Comparing methods with experiment: Curie temperature

orthorhombic perovskite CuSeO3. In the lab it is 29 K (perovskite) and 26 K (perovskite). Calculations give 36 K with r2SCAN.

double perovskite Ba2MnReO6. Experiment gives 110 K. Calculations give 240 K with r2SCAN.

La2CoMnO6 (P21/c). Measurements give 230 K (double perovskite), 226 K (double perovskite), 225 K (roughly) and 220 K (double perovskite). Calculations give 238 K with r2SCAN+U fit to orders, Monte Carlo and 268 K with r2SCAN+U.

heideite (FeTi2S4). Experiment gives 60.2 K. Calculations give 389 K with r2SCAN.

EuO (Fm-3m). Measurements give 69 K (undoped), 69.6 K (approximate, magnetisation) and 70 K (stoichiometric). Calculations give 146 K with r2SCAN+U.

ZnMnF6 (R-3). Experiment gives 9.5 K. Calculations give 5.7 K with r2SCAN+U.

Sr4Ru3O10 (Cmce). In the lab it is 105 K (by magnetisation measurements). Calculations give 432 K with r2SCAN.

rhombohedral CrBr3. Measurements give 32.7 K (BiI3 type), 32.5 K (BiI3 type) and 32.56 K (NMR). Calculations give 46 K with r2SCAN+rVV10 fit to orders, Monte Carlo and 56 K with r2SCAN+U+rVV10.

Y3Fe5O12 (Ia-3d). Measurements give 560 K (ferrimagnet) and 545 K (garnet, magnetisation versus temperature). Calculations give 581 K with r2SCAN.

3c-Fe7Se8. In the lab it is 189 °C, or 462 K (hexagonal 3C). Calculations give 677 K with r2SCAN.

zircon-type YCrO4. Measurements give 9.2 K (by magnetic susceptibility). Calculations give 42 K with r2SCAN+U fit to orders, Monte Carlo.